Simulation summary

Formula, Symmetry, System, Functional, Remark, Result, lab value
MgHg5S4Te2, P3m1, -, LDA, doubtful: it includes the strain energy of another functional's geometry, heat of formation -0.37 eV/atom, -
Hf-Pt-Pd compound Hf4PtPd, P4/mmm, -, r²SCAN, -, heat of formation -0.66 eV/atom, -
cuprous sulfide, C2/m, -, rVV10, -, mean atomic volume 15.4 A^3/atom, Cu2S (P43212): volume 15.02 Å³/atom (diffraction)
V-Mn-Al compound VMnAl, I4mm, -, HSE, -, mean atomic volume 12.5 A^3/atom, -
Bi2OS2, P4/nmm, "+3% biaxial strain in the (001) plane, other dimensions held", rVV10, -, computed lowest direct band-gap energy E_dir 0.935 eV, "Bi2OS2 (P4/nmm): optical gap 0.99 eV (from a Tauc plot that assumes a direct transition, at an unstated temperature, by diffuse reflectance, on a powder)"
Co-Rh compound CoRh, Amm2, -, OFR2, -, net magnetic moment μ 1.12 Bohr magnetons per atom, -
Al3InP2SbAs, Amm2, at 6 GPa, r²SCAN, doubtful: the gap is so narrow that the bands may be crossed or inverted, computed E_g 0.02 eV, -
GaAl6P4As3, R3m, -, N12-SX, -, computed lowest direct band-gap energy E_dir 2.645 eV, -